Calculated properties

According to r²SCAN, hexagonal MoYN2 in P63/mmc (no spin) has a ρ of 7.48 g cm⁻³, a cohesive energy of 5.81 eV/atom and a density of states at the Fermi energy of 0.896 per eV per atom.
According to r²SCAN, tetragonal Mg2CaSi2 in P4/mmm has a net magnetic moment μ of 0.0 μB per atom.
At the r²SCAN level, the (310) surface plane of ferrite (Fe) shows a workfunction of 4.0 eV. When Fe (α, Im-3m) is measured, the work function is 4.5 eV (polycrystal, Richardson value with fitted prefactor, thermionic emission).
At the the study of adsorption in HSE06+D4 (starting from r2SCAN+rVV10's structures) level, the (10-1) surface plane of patronite VS4 in C2/c shows a HSE06-D4 adsorption energy of CO of -0.19 eV.
According to r²SCAN, cubic MoGe in P213 has a net magnetic moment μ of 0.0 μB per atom.
At the the study of adsorption in HSE06+D4 (starting from r2SCAN's structures) level, the (0001) surface plane of hexagonal InSc2N in P63/mmc shows a HSE06-D4 adsorption energy of CO of -3.24 eV.
According to r2SCAN+rVV10, the (110) surface plane of cubic Pb2K2O3 in I213 has an ionization potential (semilocal DFT) of 4.18 eV and an electron affinity E_ea calculated with a semilocal XC functional of 2.31 eV.
At the B3LYP level, rhombohedral GaBi15La16O48 in R3 shows a net magnetic moment μ of 0.0 μB per atom.
At the QSGW level, SiSe in Pnma shows a theoretical electronic band gap of 0.8 eV.
At the r2SCAN+rVV10 level, tetragonal BeCd3Se4 in I-42m shows an enthalpy of formation of -0.8 eV/atom.
At the HSE level, chalcopyrite MgGeP2 shows a hole Fermi surface complexity factor (HSE06) of 0.9, a HSE06 hole effective mass along the lightest direction of 0.32 m0, a m_h* in the heaviest direction (HSE06) of 0.56 m0, a smallest HSE06-calculated vertical energy distance from the hole band to the next band near the VB edge of 0.16 eV, an assured hole complexity factor calculated with the HSE06 hybrid functional of 0.9 and an assured hole density-of-states effective mass (HSE06) of 0.43 m0.
At the HSE level, Ca7ZnGe16O40 in P1 shows a net magnetic moment μ of 0.0 μB per atom.
At the r²SCAN level, Mn5Fe5Ga2 in C2/m shows a volume of 13 Å3/atom.
According to r²SCAN, the (170) surface plane of orthorhombic Cd2PdY in Cmcm has a workfunction of 3.5 eV.
At the r2SCAN+rVV10 level, orthorhombic MnNa2F8 in Pnma shows an enthalpy of formation of -2.2 eV/atom.
At the r²SCAN level, rhombohedral Ag24S8BrF7 in R3 shows a theoretical electronic band gap of 0.8 eV.
According to RPBE, the (11-20) surface plane of rhombohedral VTiO3 in R3c has an adsorption energy of atomic oxygen at the GGA-RPBE level of -1.10 eV, a CO adsorption energy using the revised PBE functional of Hammer, Hansen and Nørskov of -0.91 eV and a ΔE_O* − ΔE_CO* from RPBE of -0.19 eV.
At the r2SCAN+rVV10 level, half-Heusler NbCoSb in F-43m shows a shear modulus μ of 60 GPa and an elastic modulus (E) of 161 GPa.
According to PBE0, orthorhombic CrCaBa4Si8B4O28 in Fmm2 has an enthalpy of formation of -3.0 eV/atom.
According to r²SCAN, monoclinic HfCl4 in P2/c has a net magnetic moment μ of 0.0 μB per atom.
At the r²SCAN level, L12 Al3Zr shows a mean E_vac for a set of vacancies of 0.68 eV.
At the r²SCAN level, tetragonal Au2PbF8 in I422 shows a volume of 17 Å3/atom.
According to r2SCAN+rVV10, the (11-20) surface of Ir3Te8 in R-3 has an E_surf of 0.8 J m⁻².
According to r²SCAN, orthorhombic Ga4Ca3O9 in Cmm2 has a volume of 13 Å3/atom. In experiments on it, the volume is 13.39 Å³/atom (diffraction).
According to r²SCAN, rhombohedral Al7Ag2Ca3 in R-3m has a ρ of 3.60 g cm⁻³, an energy relative to competing phases of -6 meV per atom, a cohesive energy of 3.43 eV/atom and a density of states at the Fermi energy of 0.38 per eV per atom.
At the r²SCAN level, monoclinic Sn2Ni2Ba in C2/m shows an enthalpy of formation of -0.4 eV/atom.
At the r2SCAN+U level, the (100) surface of orthorhombic CaVO3 in Pnma (on: cation) (remark: with the H2O split) shows an E_ads(H2O) on a metal or metalloid ion of -1.28 eV.
At the r2SCAN+rVV10 level, the (110) surface plane of monoclinic SnAuCsS3 in C2/m shows an E_surf of 0.2 J m⁻².
According to r2SCAN+rVV10, the (001) surface plane of monoclinic Ga7Pd4Y3 in C2/m has an E_surf of 1.4 J m⁻².
At the r2SCAN+rVV10 level, monoclinic TlNaS3 in Cm shows a shear modulus μ of 11 GPa and an elastic modulus (E) of 29 GPa.
At the r2SCAN+rVV10 level, tetragonal MgLaCa in P4/nmm shows a K_0 of 25 GPa.
At the r2SCAN+rVV10 level, the (2-1-13) surface of TaSe7F48 in R-3 shows an E_surf of 0.1 J m⁻².